Computed values

## monoclinic GeCSi6(010) [Cm], 9.1 Å thin film
r²SCAN results
electron affinity (EA): 5.02 eV

## Ca2NCl [P-3m1], (11-20) surface, 3.6 Å film
PBEsol results
electron affinity (EA): 0.69 eV

## monoclinic ordered Sc0.75Al0.25N(010) [C2/m], 4.6 Å thin film
optB88-vdW results
electron affinity (EA): 3.11 eV

## trigonal ordered Hg0.5Zn0.5Se(11-20) [P3m1], 6.2 Å thin film
PBE results
electron affinity (EA): 3.89 eV

## tetragonal strontium titanate(100), 5.4 Å thin film
PBE results
electron affinity (EA): 2.26 eV
lab value: SrTiO3 (Pm-3m): electron affinity = 3.9 eV

## tetragonal ordered HgSe0.8Te0.2(100) [I-4m2], 8.8 Å thin film
LAK results
electron affinity (EA): 4.55 eV

## orthorhombic BiSrO2Br(100) [Cmcm], 5.9 Å thin film
HSE06 results
electron affinity (EA): 3.55 eV

## β-NaFeO2-type magnesium silicon nitride(100), 5.3 Å thin film
PBE0@PBE results
electron affinity (EA): 1.81 eV

## rhombohedral PbMgO3(11-20) [R3c], 10.8 Å thin film
LDA results
electron affinity (EA): 6.54 eV

## 2H-WS2 [P63/mmc], sheet, 2 layers
PBE0@PBE results
electron affinity (EA): 3.30 eV
lab value: WS2 (R3m): electron affinity = 3.62 eV (film, 1 layer, inverse photoemission with UPS)

## SnGe3S2Se2 [Pm], sheet, 2 layers
LDA results
remark: doubtful
electron affinity (EA): 4.06 eV

## rhombohedral silver indium telluride (AgInTe2) [R-3m], (11-20) facet, 4.2 Å thin film
PBEsol results
electron affinity (EA): 3.63 eV